First-principles data

At the MACE-MPA-0 (machine-learned potential) level, CoNi₂Si₆ in Immm, no. 71 (+3% uniaxial strain along [100]) shows a ΔE vs. the undeformed cell of 6.192 meV/atom and a uniaxial stress (tension positive) of 4.982 GPa. At the MACE-MPA-0 (machine-learned potential) level, β′-TaRu (-1% biaxial strain in the (001) plane) shows a ΔE vs. the undeformed cell of 3.903 meV/atom and an average in-plane stress (tensile positive) of -4.015 GPa. At the r2SCAN level, PdPt3SiGe3 in Pm (-1.5% biaxial strain in the (001) plane) shows a lattice constant a of 5.650 Å, a b lattice parameter of 3.604 Å, a lattice parameter c of 6.221 Å, a mass density of 12.29 g/cm3, a mean nearest-neighbour distance of 2.459 Å and a shortest Ge nearest-neighbour distance of 2.469 Å. According to PBEsol+D3(BJ), LiLaSn₂O₆ in Fm3̄m, no. 225 has a conduction-band effective mass of 0.20 m_e. According to GFN1-xTB (tight binding), rock-salt AlP has a ΘD (elastic) of 480.5 K. Experimentally, AlP (F-43m) has a Debye temperature of 687 K (300 K). At the LDA level, Pt3Al7 in Im-3m shows a lattice constant a of 8.682 Å, a mass density of 7.857 g/cm3, a mean nearest-neighbour distance of 2.537 Å, a shortest Pt nearest-neighbour distance of 2.522 Å and a longest Pt–X distance (X = first-shell neighbor) of 2.761 Å. At the PBEsol+U level, MnSe in R-3m (-2% biaxial strain in the (0001) plane) shows a maximum atom-resolved spin moment of 4.470 Bohr magnetons. According to r2SCAN, rock-salt BaS in Fm3̄m, no. 225 (+2% uniaxial strain along [001], other dimensions held) has a calculated direct band gap of 2.639 eV. In experiments on unstrained BaS (NaCl type, Fm-3m), the smallest direct gap is 3.94 eV (single crystal, 2 K, direct gap at X point). According to HSE06@PBE, GaAlO₃ in R3, no. 146 (+1% biaxial strain in the (0001) plane) has a calculated band gap of 5.44 eV. In experiments on GaAlO3 (alloy, R-3c), the band gap is 6.45 eV (film, XPS energy-loss onset). According to PET-OMat-S (machine-learned potential), RuCo₂NiSi₈ in C2/m, no. 12 (-2% biaxial strain in the (100) plane) has a volume of 13.4 Å³ per atom. According to PBE, ordered Mg₀.₅Cd₀.₅SnO₂ in Pm, no. 6 has a calculated direct band gap of 0.999 eV. At the SevenNet-0 (machine-learned potential) level, Ba₂CeRuO₆ in Fm3̄m, no. 225 shows a volume of 15.4 Å³ per atom.